Simulation summary

crystal	symmetry	theory	bulk modulus B [GPa]	measured
post-perovskite CaPtO3	-	SCAN	175	-
bismuthinite (Bi2S3)	-	r²SCAN	28	bulk modulus = 36.6 GPa (pressure-volume equation of state)
diamond cubic Si	Fd-3m	BLYP	78	bulk modulus = 100 GPa (single crystal, 298 K, from single-crystal elastic constants)
rock-salt EuS	-	PBE0	51	bulk modulus = 61 GPa (cubic)
AlB2-type MgB2	P6/mmm	BLYP	142	bulk modulus = 147.2 GPa
karrooite (MgTi2O5)	-	AM05	168	bulk modulus = 165 GPa (karrooite, pseudobrookite type, ordered cations, isothermal, K' fixed at 4, high-pressure X-ray diffraction)
brucite (Mg(OH)2)	-	HSE06+D3, Reuss's bound, as under hydrostatic pressure	55	bulk modulus = 42 GPa (quasi-hydrostatic compression)
zircon-type YCrO4	-	r2SCAN+U, Reuss's bound at 300 K	131	bulk modulus = 136 GPa (zircon, powder, 300 K, high-pressure XRD)